DFT results

orthorhombic perovskite CaCrO₃
functional: r2SCAN+U
formation energy per atom: -2.64 eV atom⁻¹

GaAl₃Sb₄ (P4̄3m)
functional: HSEsol
magnetic moment: 0.00 μB/atom

alpha′-Ga₂S₃ (Cc)
functional: Boltzmann equation in r2SCAN
ratio of coherence conductivity κc to total lattice thermal conductivity κL at 300 K (BTE with the r2SCAN functional): 1.17 %
κL,max/κL,min at 300 K (r2SCAN, BTE): 1.68
r2SCAN BTE phonon thermal conductivity κph in the direction of poorest heat conduction at 300 K: 6.42 W m⁻¹ K⁻¹
mean relative spectral width of the phonon modes at 300 K from Boltzmann transport theory at the r²SCAN level: 1.02 %
average lattice thermal conductivity at 300 K from the Boltzmann transport equation with r2SCAN: 8.00 W m⁻¹ K⁻¹

Cu₂InBSe₄ (I4̄)
functional: r2SCAN+rVV10
G-modulus: 32 GPa
Young's modulus E: 85 GPa

(113̄)-oriented Bi₂MgMnO₆ surface (P2₁/c)
functional: r2SCAN
surface energy σ: 1.16 J/m²

Mg₄ZnSe₅ (Cmc2₁)
functional: r2SCAN+rVV10
volume per atom: 25.3 Å³/atom

Ba₂CaCu₂HgO₆ (Hg1212), (101) surface plane
functional: r2SCAN
surface energy σ: 0.84 J/m²

BaRh₂Si₂ (P2₁/c)
functional: r2SCAN
formation energy per atom: -0.96 eV atom⁻¹

In3Se2 (R-3m)
functional: r2SCAN+rVV10
ρ: 5.83 g/cm^3
decomposition energy ΔEd (compound minus competing phases): 140 meV per atom
energy of cohesion: 3.05 eV atom⁻¹
density of states at the Fermi level: 0.27 per eV per atom

AgIn2AsS2 (I-4m2)
functional: r2SCAN+rVV10
volume per atom: 25.5 Å³/atom

Bi₂Sn₂Te₅ (P3̄m1)
functional: HSEsol
volume per atom: 32.6 Å³/atom

cubic SrTiO₃
functional: r2SCAN
optical dielectric constant calculated with r2SCAN: 5.64
measured: electronic permittivity 6.2 (square of refractive index)

sulvanite-type Cu₃TaS₄
functional: an optimally tuned hybrid with spin-orbit coupling
computed Eg: 3.23 eV
measured: band gap 2.83 eV (powder, optical spectroscopy)

In₇GaO₁₂ (C2/c)
functional: r2SCAN
bulk elastic modulus: 172 GPa

(010)-oriented GaGeI surface (Cmcm)
functional: r2SCAN+rVV10
ionization potential (IP): 4.37 eV

Sr₄CoSbO₈ (Cmmm)
functional: r2SCAN+U+rVV10
volume per atom: 13.9 Å³/atom

PdAu₂Ga₃ (P3̄m1)
functional: r2SCAN, intrinsic part, bands filled at 300 K
intrinsic spin Hall conductivity calculated with r²SCAN: 570 ħ/e S/cm
collinear spin Hall conductivity from r2SCAN with spins parallel to the spin current: 26 ħ/e S/cm

Sr6HfSe8 (Fm-3m)
functional: r2SCAN
G-modulus: 27 GPa
Young's modulus E: 66 GPa

NiTeO₄ (P2₁/c)
functional: r2SCAN
thermal-conductivity-weighted median phonon mean free path at 300 K from r2SCAN BTE calculations: 53.7 nm
τ_4ph⁻¹/τ_tot⁻¹ for heat-carrying modes (r2SCAN-BTE, T = 300 K): 4.1 %

aragonite-type PbCO₃
functional: HSE06
computed Eg: 4.90 eV
measured: band gap 4.4 eV

Mg₂InPN₄ (Pmn2₁)
functional: HSE06
computed minimum vertical gap between the valence and conduction bands: 3.24 eV
computed fundamental gap including spin–orbit effects: 3.22 eV

rock-salt YSe (Fm3̄m)
functional: PBEsol
logarithmically averaged phonon energy ħω_log: 11.3 meV
λL (clean limit): 40 nm
clean-limit coherence length: 180 nm
Fermi-surface variation of the superconducting energy gap Δ: 69 %
λ⟨ω²⟩: 132 meV²

HgZn₂Te₃ (Cc), temperature: 300, mass of: Hg, mass: 112.4
functional: Boltzmann equation in r2SCAN+rVV10, with Hg's mass set to 112.4
relative coherence contribution to the lattice thermal conductivity at 300 K (BTE, r2SCAN, one element's mass changed): 4.91 %
four-phonon contribution to the total scattering rate of heat-carrying phonons at 300 K with one element's mass modified (BTE, r2SCAN): 26.0 %
phonon MFP at 50% κL accumulation at 300 K from the r2SCAN BTE with the atomic mass of one element modified: 96.5 nm
κL along a at 300 K (BTE, r2SCAN, one element's mass modified): 2.70 W m⁻¹ K⁻¹
κL along b at 300 K (r2SCAN, phonon BTE, modified mass for one element): 2.16 W m⁻¹ K⁻¹
phonon thermal conductivity in the c direction at 300 K from the BTE with r2SCAN force constants and one element assigned a different mass: 2.56 W m⁻¹ K⁻¹

Zn₅TeSe₄ (I4̄m2)
functional: r2SCAN
ρ: 5.37 g/cm^3
decomposition energy ΔEd (compound minus competing phases): 15 meV per atom
energy of cohesion: 2.75 eV atom⁻¹

Al2TeSe4 (I4/m)
functional: r2SCAN+rVV10
computed Eg: 1.69 eV

(011̄2)-oriented rhombohedral Fe₂(SO₄)₃ surface
functional: r2SCAN+U
ionization potential (IP): 8.83 eV

(100)-oriented YFe₅B₂ surface (Immm)
functional: r2SCAN
surface energy σ: 2.34 J/m²

Mg2ZnTe3 (Cc)
functional: HSE06
computed minimum vertical gap between the valence and conduction bands: 2.92 eV

CaSeO₃ (R3̄), temperature: 300
functional: Boltzmann equation in the hybrid HSE06
HSE06-BTE ⟨κl⟩ at 300 K: 2.35 W m⁻¹ K⁻¹
κL along the lowest-κ direction at 300 K (HSE06, BTE): 2.21 W m⁻¹ K⁻¹
ratio of largest to smallest principal lattice thermal conductivity at 300 K from the phonon Boltzmann equation at the HSE06 level: 1.20
average phonon linewidth-to-frequency ratio at 300 K from the Boltzmann transport equation with HSE06: 2.96 %
off-diagonal share of the lattice thermal conductivity at 300 K in an HSE06 BTE calculation: 19.85 %

Pb₃TiO₅ (Pmm2)
functional: an optimally tuned hybrid (PBE-based, with a spin-orbit correction)
excess of the minimum direct energy gap over Eg as predicted by the optimally tuned hybrid: 0.57 eV

BaInGeF (P4/nmm), (102) surface
functional: r2SCAN
work function Φ: 3.16 eV

AgCd₂GaTe₄ (I4̄2m)
functional: r2SCAN+rVV10
LTC in the direction of easiest heat flow at 300 K from the phonon Boltzmann equation at the r2SCAN level: 2.08 W m⁻¹ K⁻¹